Simulation summary

compound	space group	case	method	remark	volume per atom [Å^3/atom]	experiment
InGaP2	No. 156	-1.6% (0001) biaxial strain	MACE-MPA-0 (machine-learned potential)	-	23.3	-
WMoO5	Amm2	-	GGA-PBEsol	-	13.1	-
CuGaOSe	No. 156	-	GGA-PBEsol	-	16.1	-
PtPdTeSe3	No. 7	+2% (001) biaxial strain	optB88-vdW	doubtful: it relaxed to a cell whose proportions differ from the given one's by over 8%	25.4	-
MnFe2CoNi8	No. 123	-	GGA-PBE	-	11.2	-
In8PAs7	No. 6	-	GFN1-xTB (tight binding)	-	27.9	-
SnGeO4	No. 65	uniaxial [100] strain of +1.6%	LDA	-	10.6	-
In3GaTe2Se2	No. 156	-1.2% (0001) biaxial strain	r2SCAN+rVV10	-	30.7	-
YNbO4	No. 14	-	GGA-PBEsol	-	13.0	YNbO4 (C2/c): volume 12.36 Å³/atom (diffraction)
Cd2SSe	No. 156	-3.6% (0001) biaxial strain	Stillinger-Weber (force field)	-	24.8	-
CdGeSTe	No. 160	-	GGA-PBEsol	-	22.9	-
GaN	-	-	GGA-PBE	-	11.8	volume 11.52 Å³/atom (diffraction)
PtPdFe2	P4mm	-	GGA-PBE	-	13.9	-
Ga4P2AsSb	No. 8	-	LDA	-	22.2	-
CuAu-type LiBi	-	uniaxial [100] strain of +2.4%	GGA-PBEsol	doubtful: the k-mesh, or the interpolation on it, may be too coarse	23.1	-
MgZn5O6	Cm	-	rigid-ion Morse (force field)	-	11.7	-
AlBP2	No. 160	-	LDA	-	15.7	-
Pb3F5I	No. 36	at 4.5 gigapascals	PET-OMat-S (machine-learned potential)	-	19.0	-
PbHfO2S	P4/mmm	at 3 GPa	GGA-PBEsol	-	16.7	-
ScInO3	No. 221	-	MACE-MPA-0 (machine-learned potential)	-	13.7	-
Zn2SeTe	No. 47	-	PET-OMat-S (machine-learned potential)	-	21.9	-
NaPt3Al	No. 191	-	PET-MAD-S 1.6 (machine-learned potential)	-	17.1	-
BiSbSe2	No. 156	-	PBE+D3(BJ)	-	28.0	-
SiSn	Fm-3m	-	PW91	-	23.1	-
CePrH4	No. 166	-	GGA-PBEsol	-	13.1	-
TiMo	Cmmm	-	LDA	-	15.0	-
ZrTiGe2	No. 166	-	LDA	-	17.8	-
ZrSi2N4	No. 9	-	PET-OMAD-S (machine-learned potential)	-	10.7	-
TlCu7O4	No. 12	-	MACE-MPA-0 (machine-learned potential)	-	14.9	-
Re2WTiTe8	Pm	at 1 GPa	PBE+D3(BJ)	-	23.7	-
TiRuO4	No. 113	+1% (100) biaxial strain	LDA	-	10.2	-
CdZnSeTe	R3m	-	LDA	-	27.0	-